Calculated properties

Q: What does r2SCAN give for Ru3Pt3Ga10 (P-4n2)?
A: The bulk modulus B is 158 GPa.

Task: estimate the r2SCAN result for TiMo2C3 (P63/mmc).
Answer: formation energy from the elements -0.36 eV/atom

Q: What does r2SCAN give for Mg2Ta2V2O9 (P-3c1)?
A: The formation energy from the elements is -2.86 eV/atom.

Task: estimate the r2SCAN result for CsAmO4 (P21/c).
Answer: density 6.75 g/cm^3, decomposition energy (negative if stable) 80 meV/atom and energy of cohesion 4.33 eV/atom

Q: What does r2SCAN give for Ca3Ag4I10 (P-1)?
A: The formation energy from the elements is -1.11 eV/atom.

Task: estimate the r2SCAN+U result for Zn2CrTa2O8 (P-1).
Answer: calculated band gap 1.35 eV

Q: What does r2SCAN+rVV10 give for CdTe2 (Cc)?
A: The density is 5.84 g/cm^3 and the energy of cohesion is 2.38 eV/atom.

Q: What does r2SCAN give for the Nb3MoB8(20-21) surface (P6/mmm)?
A: The surface energy σ is 1.72 J/m^2.

Task: estimate the r2SCAN result for PtSbAs (Pca21) (temperature: 300).
Answer: LTC in the direction of easiest heat flow at 300 K from the phonon Boltzmann equation at the r2SCAN level 17.86 W/m·K, r2SCAN-BTE orientationally averaged lattice thermal conductivity at 300 K in the isotopically pure limit 17.60 W/m·K, four-phonon contribution to the total scattering rate of heat-carrying phonons at 300 K (BTE, r2SCAN) 2.6 %, mean free path above which phonons carry half of the heat at 300 K (Boltzmann transport, r²SCAN) 137.7 nm, lattice thermal conductivity κa at 300 K from r2SCAN BTE calculations 17.49 W/m·K and lattice thermal conductivity along the b axis at 300 K (BTE, r2SCAN) 17.04 W/m·K

Task: estimate the strained cells' levels (r2SCAN, without spin-orbit coupling) result for ZrI2 (Pmn21) (temperature: 900, bands: hse06, carriers: holes, doping: 19).
Answer: hole deformation potential 1.7 eV

Q: What does r2SCAN+rVV10 give for the (10-1) surface of Cs2ZnSnS4 (C2/c)?
A: The surface energy σ is 0.32 J/m^2.

Q: What does HSE06 give for BeCr2S4 (Fd-3m) (temperature: 300) (remark: without scattering by spins)?
A: The κL along the highest-κL direction (BTE, HSE06, 300 K) is 38.18 W/m·K, the isotopically pure mean κL at 300 K (HSE06, BTE) is 39.60 W/m·K, the κph(300 K) along a from HSE06 Boltzmann transport calculations is 38.18 W/m·K, the bb component of the lattice thermal conductivity tensor at 300 K (BTE with HSE06 force constants) is 38.18 W/m·K and the phonon thermal conductivity along c at 300 K from Boltzmann transport calculations with the HSE06 hybrid functional is 38.18 W/m·K.

Q: What does r2SCAN give for Na4ZnO3 (Cc)?
A: The formation energy from the elements is -1.46 eV/atom.

Task: estimate the r2SCAN result for ordered Sn0.5Ge0.5Te (R3m).
Answer: atomic volume 33.0 Å³ per atom

Q: What does r2SCAN give for the In18O19(001) surface (Imm2)?
A: The surface energy σ is 0.75 J/m^2.

Q: What does r2SCAN give for ReTcO6 (Fm-3m)?
A: The magnetic moment is 0.00 μB per atom.

In experiments on SnO (P4/nmm), the band gap is 0.7 eV (indirect, optical absorption).
Task: estimate the HSE06 result for alpha-stannous oxide.
Answer: calculated band gap 0.61 eV

Task: estimate the r2SCAN result for La2Ni2In (P4/mbm).
Answer: shear modulus 27 GPa and Young's modulus 71 GPa

Task: estimate the r2SCAN+rVV10 result for HgIn2Se4 (P-42m) (temperature: 300).
Answer: LTC in the direction of easiest heat flow at 300 K from the phonon Boltzmann equation at the r2SCAN level 2.22 W/m·K, r2SCAN-BTE orientationally averaged lattice thermal conductivity at 300 K in the isotopically pure limit 1.99 W/m·K, four-phonon contribution to the total scattering rate of heat-carrying phonons at 300 K (BTE, r2SCAN) 23.3 %, mean free path above which phonons carry half of the heat at 300 K (Boltzmann transport, r²SCAN) 24.2 nm, lattice thermal conductivity κa at 300 K from r2SCAN BTE calculations 2.22 W/m·K and lattice thermal conductivity along the b axis at 300 K (BTE, r2SCAN) 2.22 W/m·K

Q: What does r2SCAN give for TiW5Re2 (R-3m)?
A: The intermediate principal plasma energy normalized to the largest is 1, the total solar absorptance of a smooth, flat surface is 38 %, the T_vis (daylight, 10 nm thick film) is 20 %, the −ε1/ε2 at 633 nm is 0.00, the 633 nm reflectivity is 54 % and the polarised reflectance contrast ΔR at 633 nm is 3 points.

Task: estimate the G0W0 from r2SCAN result for CaBeBCN (P4/mbm) (start: r²SCAN).
Answer: lowest direct r2SCAN+G0W0 bandgap 1.91 eV and offset of the smallest direct gap above the band gap in G0W0 starting from r2SCAN 0.06 eV

Task: estimate the r2SCAN result for Ba2BiAlTe5 (Pnma).
Answer: atomic volume 37.6 Å³ per atom

Task: estimate the Boltzmann equation in PET-OMat, on a structure that the potential relaxed and DFT didn't result for DyTaN2 (P63/mmc) (temperature: 300) (remark: without scattering by electrons; metallic, and in good metals electrons carry most of the heat; the lattice part leaves out scattering by electrons, so may be too high).
Answer: MLIP-BTE κl ∥ b at 300 K 72.71 W/m·K and MLIP-based BTE lattice thermal conductivity along c at 300 K 26.16 W/m·K

Task: estimate the HSE06 result for MgSi5C5 (P3m1).
Answer: p-type Fermi surface complexity factor calculated with the HSE06 hybrid functional 6.9, mh* in the lightest direction (HSE06) 0.23 mₑ, largest principal hole effective mass (HSE06) 3.75 mₑ, HSE06 minimum direct VB1–VB2 splitting near the VBM 0.79 eV, assured hole Fermi surface complexity factor (HSE06) 6.9 and assured hole DOS mass mdh calculated with the HSE06 hybrid functional 2.19 mₑ

In the lab, Cu2HgSnSe4 (tetragonal, I-42m) shows a density of 6.45 g/cm³ (experimental density).
Task: estimate the r2SCAN+rVV10 result for Cu2HgSnSe4 (P-4m2).
Answer: density 6.43 g/cm^3, decomposition energy (negative if stable) 94 meV/atom, energy of cohesion 3.12 eV/atom and DOS at EF 0.28 per eV per atom

Task: estimate the r2SCAN result for GdAu3O6 (P-3m1).
Answer: shear modulus 35 GPa and Young's modulus 95 GPa

In the lab, SnF4 (I4/mmm) shows a formation enthalpy of -1171 kJ/mol.
Task: estimate the optB86b-vdW result for tin tetrafluoride (SnF4) (I4/mmm).
Answer: formation energy from the elements -2.47 eV/atom

Task: estimate the Boltzmann equation in r2SCAN+rVV10 result for CuSbTeSe (Pnma) (temperature: 300).
Answer: directionally averaged lattice thermal conductivity κL at 300 K from the r2SCAN phonon BTE 1.02 W/m·K, smallest eigenvalue of the κL tensor at 300 K (r2SCAN-BTE) 0.51 W/m·K, lattice thermal conductivity anisotropy ratio κ_max/κ_min at 300 K (BTE, r2SCAN) 3.40, r2SCAN BTE mode-averaged phonon linewidth normalized by frequency at 300 K 4.82 % and off-diagonal share of the lattice thermal conductivity at 300 K from r2SCAN Boltzmann transport 13.86 %

Task: estimate the r2SCAN+rVV10 result for pyrite-type CdSe2.
Answer: density 6.14 g/cm^3, decomposition energy (negative if stable) 18 meV/atom and energy of cohesion 2.71 eV/atom

Task: estimate the r2SCAN result for Sc2InP (P63/mmc).
Answer: bulk modulus B 73 GPa

Task: estimate the r2SCAN result for the Y3NiRh2(02-21) surface (P-3m1) (nonmagnetic calculation).
Answer: work function 3.18 eV

Q: What does PBEsol give for LiNiPdSb (P4/nmm)?
A: The magnetic moment is 0.00 μB per atom.